When In3Al3Sb2As4 (P3m1) (at 4 GPa) is calculated with DFT-HSE06, the calculated band-gap energy is 1.16 eV.
When ZnCd3S2Te2 (Cm) is calculated with DFT-r2SCAN, the mean Zn-site bond distance (CN = 4) is 2.480 Å.
We ran DFT-PBEsol on SrPb3S4 (R-3m) (-1% uniaxial strain along [1-100]) (remark: without LO-TO splitting) and found that its top zone-centre optical mode is 247 cm⁻¹.
When WPd3 (P6_3/mmc) is calculated with DFT-HSE06, the calculated band-gap energy is 0.00 eV.
We ran SG4 on Sc2MgSi2 (P4/mbm) (remark: doubtful) and found that its density of states within about 0.2 eV of the Fermi energy is 0.386 states/eV per atom.
When PbSi6C2Ge5 (R3m) is calculated with N12, the density of states within about 0.4 eV of the Fermi energy is 0.084 states/eV per atom.
We ran HISS on Cd3ZnO4 (P-43m) (+1% biaxial strain in the (110) plane) and found that its cell volume per atom is 14.9 Å^3/atom.
We ran DFT-HSE06 on Mn3NiN (P-4m2) and found that its density of states within about 0.4 eV of the Fermi energy is 0.241 states/eV per atom and its maximum atom-resolved spin moment is 3.743 μB.
When Fe2CuAl3 (P4/mmm) is calculated with PET-OMat-S (machine-learned potential), the elastic constant C44 is 113.6 GPa, the VRH Poisson's ratio is 0.262, the longitudinal sound speed in the polycrystalline material is 6.682 km/s, the polycrystalline transverse sound velocity is 3.795 km/s and the Debye temperature from elastic constants is 545.1 K.
We ran AM05 on TiSi4C5 (R3m) (remark: doubtful: it includes the strain energy of another functional's geometry) and found that its formation energy is -0.17 eV/atom.
When γ-TaNO (-2.4% biaxial strain in the (100) plane) is calculated with r²SCAN+SOC, the cell volume per atom is 13.1 Å^3/atom. In experiments on unstrained TaNO (C2/m), the volume is 13.51 Å³/atom (diffraction).
When NaKTe (F-43m) is calculated with DFT-HSE06, the calculated band-gap energy is 2.82 eV.
We ran r²SCAN+D3(BJ) on WMoS3Se (P3m1) (+1.2% uniaxial strain along [0001]) and found that its average lateral strain is -0.040 %.
We ran DFT-HSE06 on CaAuLi (Cm) and found that its cell volume per atom is 22.5 Å^3/atom.
We ran DFT-PBEsol on Al5P3BiSb (R3m) (+1.8% shear strain between [1-100] and [0001]) (remark: without LO-TO splitting) and found that its top zone-centre optical mode is 433 cm⁻¹.
We ran DFT-PBEsol on ScPt2In (P4/mmm) (remark: without LO-TO splitting) and found that its top zone-centre optical mode is 297 cm⁻¹.
When TiAuZn2 (Fm-3m) is calculated with DFT-PBEsol, the electron-phonon resistivity at 300 K is 52.2 uOhm cm.
We ran r²SCAN+D3(BJ) on BS (boron monosulfide) (Fmm2) (on the lattice of BSe) (remark: without LO-TO splitting) and found that its top zone-centre optical mode is 975 cm⁻¹. In experiments on unstrained BS (rhombohedral, gamma-GaS type, R-3m), the highest zone-centre phonon is 1047 cm⁻¹ (powder, 300 K, Raman spectroscopy).
We ran DFT-PBEsol on CuS (copper(II) sulfide) (P6_3mc) and found that its softest optical mode frequency at q = 0 (negative if unstable) is 24.32 cm⁻¹.
We ran DFT-HSE06 on KNa2P (Pmmn) (-0.75% biaxial strain in the (001) plane) and found that its calculated band-gap energy is 0.86 eV.
When Zr2P2TeSe (Imm2) is calculated with PET-OMat-S (machine-learned potential), the softest optical mode frequency at q = 0 (negative if unstable) is 101.3 cm⁻¹.
We ran HSE06+D3(BJ) on Al4Te4BrClI2 (P1) and found that its calculated lowest direct bandgap is 2.872 eV.
We ran DFT-r2SCAN on Al6GaP4As3 (R3m) and found that its softest optical mode frequency at q = 0 (negative if unstable) is 46.20 cm⁻¹.
When Ag2Cu2TiSe4 (I-42m) is calculated with PBE0, the bulk modulus is 48 GPa.
We ran PET-OMat-S (machine-learned potential) on In3NAs2 (P3m1) and found that its cell volume per atom is 24.8 Å^3/atom.
When CsCaP (P4/nmm) (+1% biaxial strain in the (001) plane, other dimensions held) is calculated with DFT-r2SCAN, the mean nearest-neighbour distance is 3.174 Å, the shortest center-to-vertex distance in the P coordination polyhedron is 2.911 Å and the longest P–neighbour distance in the first coordination sphere is 2.911 Å.
When K3Ta2BiO9 (P-3m1) is calculated with DFT-PBEsol, the softest optical mode frequency at q = 0 (negative if unstable) is 130.3 cm⁻¹, the average high-frequency dielectric constant is 5.537, the directionally averaged long-wavelength refractive index is 2.353 and the refractive index difference ne − no is -0.010.
When Al5As3Sb2 (Imm2) is calculated with DFT-PBEsol, the softest optical mode frequency at q = 0 (negative if unstable) is 55.04 cm⁻¹.
When MoAlB MAB phase is calculated with DFT-HSE06, the calculated band-gap energy is 0.00 eV. As measured, it has a band gap of 0 eV (metallic, no gap).
We ran PET-MAD-S 1.6 (machine-learned potential) on Ba2SrAg (P4/mmm) and found that its bulk modulus is 14 GPa.
When WIr2Ni (I4/mmm) is calculated with DFT-PBEsol (remark: without LO-TO splitting), the top zone-centre optical mode is 228 cm⁻¹.
We ran DFT-PBEsol on RuSi (ruthenium monosilicide) (F-43m) and found that its calculated band-gap energy is 0.32 eV. When RuSi (P213) is measured, the band gap is 0.26 eV (electrical transport).